Sc3CoAl3Sn2 (P-62m) / MACE-MPA-0 (machine-learned potential) (remark: without LO-TO splitting) / maximum zone-center phonon frequency (no LO-TO splitting): 341 cm^-1
IrCo2NiGa4 (R-3m), (11-20) surface, 4.1 Å film / r2SCAN meta-GGA / surface energy per unit area: 1.45 J m-2
In₆GaPAs₆ (Imm2), neutral As vacancy (VAs) (site 6 of 6), 28-atom supercell, referenced to the pure elements / r2SCAN meta-GGA / defect formation enthalpy ΔH_f: 2.52 eV
LaAu₂ (110) surface (Imma), 9.8 Å thin film / r2SCAN+D3(BJ)+SOC / mean density of states in a window of roughly ±0.2 eV centred on E_F: 0.688 states/eV per atom
Sc₃WHf₃N₈ (R-3m) / vdW-DF-C09 (remark: doubtful: it includes the strain energy of another functional's geometry) / E_f: -2.04 eV/atom
MgCd₅ZnTe₇ (R3m), neutral Te vacancy (VTe) (site 6 of 7), 42-atom supercell, referenced to the pure elements / optPBE-vdW (remark: doubtful: it includes the strain energy of another functional's geometry) / defect formation enthalpy ΔH_f: 1.98 eV
Rh₄BiP₃S₄ (R3) / HSE06 hybrid DFT / density ρ: 7.279 g cm⁻³ / average nearest-neighbor distance ⟨d_NN⟩: 2.259 angstrom / lattice constant a: 8.257 angstrom / unit-cell edge length c: 9.758 angstrom / average distance between Bi and its 4 nearest neighbours: 2.524 angstrom / average distance between P and its 4 nearest neighbours: 2.324 angstrom
Sc₂HfGe₂ (100) surface (P4/mbm), 3.6 Å thin film / HSE06 hybrid DFT / calculated energy gap: 0.00 eV
Ca3Cu2Mn2Sb4 (P-3m1), neutral Ca vacancy (9-fold site), 33-atom cell / DFT (PBEsol) / mean density of states in a window of roughly ±0.4 eV centred on E_F: 0.274 states/eV per atom / spin polarisation of the electronic states near the Fermi level: -7.35 % / net spin magnetic moment per cell: 0.304 Bohr magnetons / maximum atom-resolved spin moment: 3.768 Bohr magnetons
ScAu₂Zn₂Ga (P-3m1) / TM / mean density of states in a window of roughly ±0.2 eV centred on E_F: 0.372 states/eV per atom
Ni3C (R-3c), Zn substituting for Ni, 1 in 24 / HSE06 hybrid DFT / mean density of states in a window of roughly ±0.4 eV centred on E_F: 0.340 states/eV per atom
RbNiInCl₆ (P312), neutral Cl self-interstitial (Clᵢ), supercell size: 27 atoms / PBEsol+DMFT / largest screened d-shell local moment in the paramagnetic phase: 1.841 Bohr magnetons / maximum instantaneous local moment of a d shell: 1.887 Bohr magnetons
hexagonal Pd2Ge (P-62m) / DFT (PBEsol) / elastic stiffness c33: 168.1 GPa / elastic stiffness c44: 88.63 GPa / Poisson's ratio ν_H in the Hill approximation: 0.399 / polycrystalline longitudinal sound velocity: 4.585 km/s / transverse wave speed c_T in a polycrystalline solid: 1.880 km/s / Debye temperature from elastic constants: 258.6 K
Sc₁₁Ti₂Cu₁₃O₂₆ (P-1), closely spaced dopants / MACE-MPA-0+D3(BJ) (machine-learned potential) (remark: doubtful: the cells may differ in a second way, such as a distortion that only some of them made, so their differences needn't come from the stated change) / pairwise interaction energy ΔE_int (positive = repulsive): 0.384 eV
Cu₂ZrS₃, 2D slab / HSE12 / calculated largest energy gap near the Fermi level: 1.910 eV / calculated HOMO-LUMO energy gap ΔE_HL: 1.910 eV
pyrite-type SiN₂, Cl substituting for N (ClN), 1 of 16 replaced / HSE06 hybrid DFT / calculated largest energy gap near the Fermi level: 4.181 eV / calculated HOMO-LUMO energy gap ΔE_HL: 4.181 eV
VRu3 (Cmcm) / DFT (PBEsol) / mean density of states in a window of roughly ±0.4 eV centred on E_F: 1.165 states/eV per atom
V2IrC (P63/mmc), (11-20) surface, 7.1 Å film / r2SCAN meta-GGA / surface energy per unit area: 3.23 J m-2
ZrTiAs2 (R3m), (11-20) surface, 7.3 Å film / r2SCAN meta-GGA / average nearest-neighbor distance ⟨d_NN⟩: 2.549 angstrom / height difference between the highest and lowest nuclei in the film: 6.113 angstrom / shortest nearest-neighbor distance: 2.478 angstrom
CrMnFeNi₅ (Immm) / PET-OMat-S (machine-learned potential) / G_Hill: 91.04 GPa / E_Hill: 233.4 GPa / maximum phonon frequency at Γ (simulation cell): 290.5 cm^-1 / enthalpy of mixing ΔH_mix from the I4/mmm end members CrFe₂Ni₅ and CrMn₂Ni₅: -2.209 meV/atom / Poisson's ratio ν_H in the Hill approximation: 0.282 / polycrystalline longitudinal sound velocity: 5.999 km/s
Pt₂Ni (I4/mmm) / DFT (PBEsol) / total magnetic moment per atom: 0.46 Bohr magnetons per atom
Ti₂Si₅C₇ (R3m), P substituting for Si (PSi) (site 2 of 5), P doping level: 5% / r2SCAN meta-GGA / lattice constant a: 3.134 angstrom / unit-cell edge length c: 54.74 angstrom / ⟨d⟩ from the doped site to its 4 NNs: 1.841 angstrom / change in average atomic volume: -0.237 %
BN (P-6m2), Au substituting for B (site 1 of 2), 3.12% Au / HSE06 hybrid DFT / calculated largest energy gap near the Fermi level: 2.526 eV / calculated HOMO-LUMO energy gap ΔE_HL: 1.955 eV; vs experiment: undoped BN (P-6m2): optical gap 6.04 eV (deep-UV cryogenic micro-photoluminescence of the exciton)
Ba₂AgZn₃Sb₄ (C222), In substituting for Zn (InZn) (4-fold site), 1 of 9 replaced / r2SCAN meta-GGA (remark: doubtful: the cells may differ in a second way, such as a distortion that only some of them made, so their differences needn't come from the stated change) / mean density of states in a window of roughly ±0.4 eV centred on E_F: 0.199 states/eV per atom